DFT results

At the PBE level, orthorhombic tridymite (silicon dioxide) [C222<sub>1</sub>] (-0.8% uniaxial strain along [100]) shows a volume of 15.5 Å³ per atom. In experiments on unstrained SiO2 (C2221), the volume is 15.08 Å³/atom (diffraction).